Simulation summary

LDA run on β-SiC, [110]–[001] shear strain: +0.75% finished: calculated minimum direct band gap = 4.467 eV [measured: unstrained SiC (3C, F-43m): smallest direct gap 6.0 eV (298 K)]
PBE0 run on Ga3Al5As4Bi4 (R3m), on the lattice of Ga3Al5As4Sb4 (remark: doubtful: the k-mesh, or the interpolation on it, may be too coarse) finished: calculated minimum direct band gap = 0.186 eV
HSE run on Fr2CsK3I6 (C2/m) finished: calculated minimum direct band gap = 4.656 eV
DD-r²SCANH run on rock-salt MgSe (Fm-3m) finished: calculated minimum direct band gap = 4.329 eV [measured: MgSe (zinc blende, F-43m): band gap 4.05 eV (300 K)]
MS2 run on InBF4 (I-42m) finished: calculated minimum direct band gap = 4.607 eV
PBEsol+SOC run on La2Mn2O3Te2 (I4/mmm), biaxially strained by -2.4% in the (100) plane finished: calculated minimum direct band gap = 0.308 eV
sX-LDA run on Pb4STe3 (C2/m) finished: calculated minimum direct band gap = 0.871 eV
PBEsol+U run on pyrite FeS2, 10 GPa finished: calculated minimum direct band gap = 1.417 eV
LDA run on Ba4Y3LuO10 (Cm) finished: calculated minimum direct band gap = 2.559 eV
HSE run on ZnAl4Sb4S (R3m), [0001]–[1-100] shear strain: +3.38% finished: calculated minimum direct band gap = 1.079 eV, strain energy = 2.666 meV/atom, shear stress τ = 0.900 GPa
rSCAN run on LaTiTaO6 (P-31c), biaxially strained by +0.5% in the (0001) plane finished: calculated minimum direct band gap = 3.986 eV
HSE run on Be2Si2P3As (C2) finished: calculated minimum direct band gap = 1.766 eV, reciprocal of the direction-averaged inverse hole effective mass = 0.281 m0
rev-vdW-DF2 run on 3R-WS2 (R3m), +1.2% biaxial strain in the (0001) plane finished: calculated minimum direct band gap = 1.706 eV [measured: unstrained WS2 (3R, R3m): smallest direct gap 2.06 eV (77 K, A exciton transition energy, exciton binding not added)]
LDA run on α-SnSe (Pnma), +1.6% uniaxial strain along [100], other dimensions held finished: calculated minimum direct band gap = 0.878 eV [measured: unstrained SnSe (orthorhombic (GeS-type, Pnma)): smallest direct gap 1.07 eV (single crystal, 20 K, photoreflectance)]
GW (G₀W₀@HSE06) run on GaPOS3 (P1), uniaxial strain ∥ [001]: +1.2% finished: calculated minimum direct band gap = 5.299 eV
HISS run on Pb2CdSSe2 (Imm2) finished: calculated minimum direct band gap = 1.823 eV